1T-ZrSe2 [P-3m1] by HSEsol => E_f -1.6 eV per atom
B2 cesium bromide, on the r2SCAN+rVV10 structure by HISS => calculated electronic band gap 6.3 eV [measured: band gap 7.3 eV]
Co2TiGa [Fm-3m] by MS2 => length of lattice vector a 5.815 Å [measured: a = 5.85 Å]
nickel orthosilicate (Ni2SiO4) [Fd-3m, #227] by MS2 => average volume per atom 9 Å³ per atom [measured: volume 9.30 Å³/atom (293 K, diffraction)]
rock-salt CoO [Fm-3m] by RPBE (remark: the same as its TO mode, since it is a metal in this method) => zone-centre longitudinal optic mode frequency 293 1/cm [measured: zone-centre LO phonon 542 cm⁻¹ (NaCl structure)]
L12 Cu3Pd by r2SCAN+rVV10 => energy of cohesion 4.31 eV per atom
cobalt gallate (CoGa2O4) [Imma, #74] by HSE06 => length of lattice vector a 5.791 Å, b-axis lattice constant 5.929 Å, unit cell dimension c 8.350 Å
AuCu3-type Pd3La by HSE06 => length of lattice vector a 4.201 Å [measured: a = 4.228 Å (diffraction)]
ferroelectric tin thiohypodiphosphate, on the r2SCAN structure by G0W0 from r2SCAN, plus r2SCAN's shift by spin-orbit coupling => calculated minimum vertical gap between the valence and conduction bands 3.32 eV
PbAlO4B [Pnma, #62] by r2SCANh, Reuss's bound, as under hydrostatic pressure => bulk modulus B_0 81 GPa
CuSO4·5H2O [P-1] by RPBE (remark: it relaxed far from the starting structure) => magnetic moment 0.0 μB per atom
pyrophanite (manganese titanate) [R-3, #148] by rev-vdW-DF2 => E_f -2.6 eV per atom [measured: formation enthalpy -1359 kJ/mol (hexagonal, 298 K)]
orthorhombic silicon phosphide, on the r2SCAN+rVV10 structure by PBEsol-1/2 => calculated minimum vertical gap between the valence and conduction bands 1.85 eV [measured: band gap 1.71 eV]
V2C [Pbcn] by PBE+D3 => E_f -0.5 eV per atom [measured: V2C (phase not stated): formation enthalpy -147.4 kJ/mol]
alpha-sodium molybdate by r2SCAN0 => average volume per atom 13 Å³ per atom [measured: volume 13.50 Å³/atom (298 K, diffraction)]
boron suboxide (B6O) [R-3m, #166] by RPBE => calculated minimum vertical gap between the valence and conduction bands 1.82 eV